DFT results

LaPt2 (space group Cmmm); PBE; average volume per atom 23.2 Å³ per atom; vs experiment: LaPt2 (Fd-3m): volume = 19.58 Å³/atom (diffraction)
KCaP (space group P4/nmm); PBE; average volume per atom 31.7 Å³ per atom
antiperovskite Co3SnC; r2SCAN; average volume per atom 11.2 Å³ per atom
Zr10Sn6Sb (space group P-31m), without spin polarization; r2SCAN; average volume per atom 22.7 Å³ per atom
Na2GeN2 (space group C2/c); r2SCAN+rVV10; average volume per atom 13.6 Å³ per atom
Cs2CdFeO4 (space group I-4); r2SCAN+U; average volume per atom 19.3 Å³ per atom
V6WOs (space group P4/mmm); r2SCAN; average volume per atom 13.5 Å³ per atom
orthorhombic CuFe2S3; r2SCAN; average volume per atom 18.4 Å³ per atom; vs experiment: volume = 18.58 Å³/atom (diffraction)
MgCrTi2O6 (space group P1); r2SCAN+U; average volume per atom 10.2 Å³ per atom
Li3La3Sb4 (space group I-43d); r2SCAN+rVV10; average volume per atom 25.1 Å³ per atom
NbO (niobium(II) oxide) (space group P63/mmc); PBE; average volume per atom 11.0 Å³ per atom; vs experiment: NbO (Pm-3m): volume = 12.44 Å³/atom (diffraction)
La3Nb2N6 (space group I4/mmm); r2SCAN; average volume per atom 15.2 Å³ per atom; vs experiment: volume = 15.17 Å³/atom (155 K, diffraction)
KGdS2 (space group R-3m); r2SCAN; average volume per atom 26.5 Å³ per atom; vs experiment: volume = 26.29 Å³/atom (293 K, diffraction)
BaSrBiS4 (space group P-1); r2SCAN+rVV10; average volume per atom 28.0 Å³ per atom
Y2BeC2 (space group I4/mmm); r2SCAN; average volume per atom 15.4 Å³ per atom
MnCrVO4 (space group Imma); r2SCAN; average volume per atom 10.8 Å³ per atom
demicheleite-(Cl) (bismuth thiochloride); vdW-DF3-opt2; average volume per atom 25.5 Å³ per atom; vs experiment: volume = 25.33 Å³/atom (diffraction)
La3AgSiSe7 (space group P63); HSE06; average volume per atom 26.0 Å³ per atom; vs experiment: volume = 24.16 Å³/atom (diffraction)
KCuFeSe2 (space group P21/c); r2SCAN; average volume per atom 21.9 Å³ per atom
TlCuAu4S3 (space group Cc); r2SCAN+rVV10; average volume per atom 21.1 Å³ per atom
WRh6Pt2Zn (space group P2/m); r2SCAN; average volume per atom 14.2 Å³ per atom
LiLuSiO4 (lithium lutetium orthosilicate) (space group I-4); r2SCAN; average volume per atom 10.5 Å³ per atom
TlFeF6 (space group R-3); HSE06; average volume per atom 15.4 Å³ per atom
BaC2O4·H2O (space group C2/m); r2SCAN+rVV10; average volume per atom 11.4 Å³ per atom; vs experiment: volume = 11.55 Å³/atom (293 K, diffraction)